At the LDA level, planar-constrained hexagonal h-GaN with 25% of the cations replaced by Ca and 25% by Si (unstressed, disorder represented by a single Ga24Ca12Si12N48 quasirandom cell) (remark: not checked against measurements) shows an a lattice parameter of 3.402 angstrom and a unit-cell parameter c of 4.593 angstrom. At the PBEsol level, layered hexagonal (held flat) Al0.75Sc0.25N with Lu on 4.17% of the cation sites (stress-free, one quasi-random Al34Sc12Lu2N48 cell) (remark: not checked against measurements) shows an a lattice parameter of 3.423 angstrom and a unit-cell parameter c of 4.283 angstrom. According to PBEsol, polar orthorhombic (Pca21) HfO2 with N on 1.56% of the anion sites and F on 1.56% of the anion sites (no external stress, supercell composition Hf32O62NF) (remark: not checked against measurements) has an a lattice parameter of 5.229 angstrom, a b-axis lattice constant of 5.022 angstrom and a unit-cell parameter c of 5.050 angstrom. At the PBEsol level, rock salt GaN with Mg on 12.5% of the cation sites and compensating vacancies on 4.17% of the N sites (stress-free, one quasi-random Ga42Mg6N46 cell) (remark: not checked against measurements) shows an a lattice parameter of 4.252 angstrom. At the r2SCAN level, RbAgF3 (I4/mcm) shows a unit-cell parameter a of 6.177 angstrom and a c-axis length of 8.663 angstrom. As measured, RbAgF3 (I4/mcm) has a = 6.339, c = 8.437 Å (tetragonal distorted perovskite, 300 K, powder XRD). According to PBEsol, polar orthorhombic (Pca21) Hf0.5Zr0.5O2 with Sr on 3.12% of the cation sites and compensating vacancies on 1.56% of the O sites ((001) film at +3% biaxial strain, one quasi-random Zr16Hf15SrO63 cell) (remark: not checked against measurements) has an a lattice parameter of 5.410 angstrom, a b-axis lattice constant of 5.191 angstrom and a unit-cell parameter c of 4.997 angstrom. At the r2SCAN+rVV10 level, zinc blende Ga0.75Sc0.25N doped with 33.3% Al on the cation sites (unstressed, disorder represented by a single Ga20Al16Sc12N48 quasirandom cell) shows an a lattice parameter of 4.541 angstrom. According to RPBE, Sr2N (distrontium nitride) (R-3m) (remark: without dispersion, so weakly bound layers or chains may lie too far apart) has an a_hex of 3.902 angstrom and a c-axis length of the hexagonal unit cell of 21.243 angstrom. At the r2SCAN level, rock salt AlN with Ca on 12.5% of the cation sites and Zr on 12.5% of the cation sites (stress-free, one quasi-random Al36Ca6Zr6N48 cell) (remark: not checked against measurements) shows an a lattice parameter of 4.259 angstrom. According to LDA, Hf0.5Zr0.5O2 in the polar orthorhombic Pca2_1 structure with Gd replacing 6.25% and Ge replacing 3.12% of the cations, charge-balanced by vacancies on 1.56% of the O sites (unstressed, disorder represented by a single Zr15Hf14Gd2GeO63 quasirandom cell) (remark: not checked against measurements) has an a lattice parameter of 5.196 angstrom, a b-axis lattice constant of 5.021 angstrom and a unit-cell parameter c of 5.044 angstrom. At the PBEsol level, layered hexagonal (held flat) Ga0.75Sc0.25N with B on 4.17% of the cation sites (stress-free, one quasi-random Ga34Sc12B2N48 cell) (remark: not checked against measurements) shows an a lattice parameter of 3.366 angstrom and a unit-cell parameter c of 4.670 angstrom. At the r2SCAN+rVV10 level, layered hexagonal (held flat) AlN with B on 8.33% of the cation sites, with the dopants filling adjacent basal planes in turn (stress-free, Al44B4N48 cell) (remark: not checked against measurements) shows an a lattice parameter of 3.232 angstrom and a unit-cell parameter c of 4.217 angstrom. According to PBEsol, rock salt Al0.67Sc0.33N with compensating vacancies on 4.17% of the cation sites and compensating vacancies on 4.17% of the N sites (unstressed, disorder represented by a single Al30Sc16N46 quasirandom cell) has an a lattice parameter of 4.222 angstrom. At the LDA level, Lu-substituted rutile TiO2 (8-f.u. supercell, 2 Lu_Ti, 1 oxygen vacancy) (energetically preferred among the configurations studied, free of stress, space group No. 44 (Imm2), a ≤ b (ideal rutile host axes)) (remark: not checked against measurements) shows a unit cell parameter a of 4.654 angstrom, a b-axis length of 4.654 angstrom, a c-axis length of 3.075 angstrom, a volume per f.u. of 33.18 Å3 and a max. cell-angle deviation from 90° of 4.6 deg. At the PBEsol level, SrTiO3 (perovskite, 4 f.u. cell, 1 Hf in place of Ti) (epitaxial (001) film, -1% in-plane biaxial strain, P1 symmetry, axes a_pc ≤ b_pc) (remark: not checked against measurements; functionals give different space groups; for one orientation of the dopants) shows a unit cell parameter a of 3.902 angstrom, a b-axis length of 3.902 angstrom, a c-axis length of 4.000 angstrom, a volume per f.u. of 60.91 Å3 and a mean angle subtended at a shared anion by adjacent octahedral cations of 168.1 deg. According to LDA, layered hexagonal AlN doped with 16.7 cat% In, held flat (ε_xx = ε_yy = 0% referred to the wurtzite phase's (0001) plane, one SQS realization, Al40In8N48) (remark: not checked against measurements) has an a lattice parameter of 3.153 angstrom and a unit-cell parameter c of 4.605 angstrom. At the PBEsol level, TiO2 in the rutile structure with Al on 1 of the Ti sites and F on 1 of the O sites in 8 formula units (most stable configuration found, (110)-oriented film, -2% in-plane biaxial strain, Cm symmetry, axes of the ideal rutile cell, a ≤ b) (remark: not checked against measurements) shows a unit cell parameter a of 4.571 angstrom, a b-axis length of 4.571 angstrom, a c-axis length of 2.876 angstrom, a volume per f.u. of 30.01 Å3 and a max. cell-angle deviation from 90° of 2.9 deg. At the LDA level, wurtzite Al0.75Sc0.25N with B on 8.33% of the cation sites ((0001) film at +3% biaxial strain, one quasi-random Al32Sc12B4N48 cell) (remark: not checked against measurements) shows an a lattice parameter of 3.282 angstrom and a unit-cell parameter c of 4.713 angstrom. According to r2SCAN+rVV10, wurtzite GaN with Zn on 16.7% of the cation sites and Si on 16.7% of the cation sites ((0001) film at +2% biaxial strain, one quasi-random Ga32Zn8Si8N48 cell) (remark: not checked against measurements) has an a lattice parameter of 3.211 angstrom and a unit-cell parameter c of 5.075 angstrom. According to r2SCAN, A15 CoV3 has a unit-cell parameter a of 4.615 angstrom. In experiments on it, a = 4.675 Å (cubic). According to LDA, calcium and titanium co-doped zinc blende AlN, 25 at.% Ca and 25 at.% Ti on the cation sublattice (unstressed, disorder represented by a single Al24Ca12Ti12N48 quasirandom cell) (remark: not checked against measurements) has an a lattice parameter of 4.589 angstrom. According to PBEsol, the polar Pca2₁ phase of HfO2 with 6.25 cat.% Gd and compensating vacancies on 1.56% of O sites ((111) film, ε_xx = ε_yy = +1%, single SQS cell (Hf30Gd2O63)) (remark: not checked against measurements) has an a lattice parameter of 5.265 angstrom, a b-axis lattice constant of 5.058 angstrom and a unit-cell parameter c of 5.094 angstrom. At the r2SCAN+rVV10 level, rock-salt AlN co-doped with 16.7 at.% Mg and 16.7 at.% Ti (cation basis) (unstressed, disorder represented by a single Al32Mg8Ti8N48 quasirandom cell) (remark: not checked against measurements) shows an a lattice parameter of 4.117 angstrom. At the r2SCAN level, In2AuCa (Cmcm) (axes a < c < b) shows a unit-cell parameter a of 4.585 angstrom, a cell length b of 10.845 angstrom and a c-axis length of 7.608 angstrom. Experiment gives In2AuCa (Cmcm) a = 4.564, b = 10.748, c = 7.597 Å (diffraction, on the paper's own axes). According to PBEsol, layered hexagonal (held flat) ZnO with Be on 50% of the cation sites (stress-free, one quasi-random Zn24Be24O48 cell) (remark: not checked against measurements) has an a lattice parameter of 3.026 angstrom and a unit-cell parameter c of 4.810 angstrom. At the PBEsol level, hexagonal GaN (layered, sheets fixed flat) with an average Sc cation-site occupancy of 16.7% and the dopants limited to every second layer perpendicular to c (no external stress, supercell composition Ga40Sc8N48) shows an a lattice parameter of 3.387 angstrom and a unit-cell parameter c of 4.590 angstrom. At the r2SCAN level, wurtzite GaN:O with 12.5% anion-site substitution and 4.17% of cation sites vacant for charge compensation (no external stress, supercell composition Ga46N42O6) (remark: not checked against measurements) shows an a lattice parameter of 3.183 angstrom and a unit-cell parameter c of 5.177 angstrom. At the PBEsol level, the perovskite phase of LaAlO3 ((001) film at +2% biaxial strain, space group Imma, pseudocubic axes a ≤ b) (remark: not checked against measurements) shows a unit cell parameter a of 3.855 angstrom, a b-axis length of 3.855 angstrom, a c-axis length of 3.718 angstrom, a volume per f.u. of 55.25 Å3 and a mean angle subtended at a shared anion by adjacent octahedral cations of 166.7 deg. According to PBEsol, wurtzite GaN alloyed with Li and Ti at 2.08% and 4.17% of the cation sites, respectively (unstressed, disorder represented by a single Ga45Ti2LiN48 quasirandom cell) (remark: not checked against measurements) has an a lattice parameter of 3.189 angstrom and a unit-cell parameter c of 5.181 angstrom. According to PBEsol, planar-constrained hexagonal h-GaN with 4.17% of the cations replaced by Zn and 4.17% by Zr (unstressed, disorder represented by a single Ga44Zn2Zr2N48 quasirandom cell) (remark: not checked against measurements) has an a lattice parameter of 3.328 angstrom and a unit-cell parameter c of 4.725 angstrom. At the r2SCAN level, Ti-substituted wurtzite Al0.75Sc0.25N (cation-site fraction 18.8%) with compensating cation vacancies (cation-site fraction 6.25%) (unstressed, disorder represented by a single Al24Sc12Ti9N48 quasirandom cell) (remark: not checked against measurements) shows an a lattice parameter of 3.325 angstrom and a unit-cell parameter c of 4.754 angstrom. According to PBEsol, Lu/Nb co-substituted Pca2₁ ZrO2 (Lu on 3.12% of cation sites, Nb on 3.12% of cation sites) (unstressed, disorder represented by a single Zr30LuNbO64 quasirandom cell) (remark: not checked against measurements) has an a lattice parameter of 5.258 angstrom, a b-axis lattice constant of 5.051 angstrom and a unit-cell parameter c of 5.072 angstrom.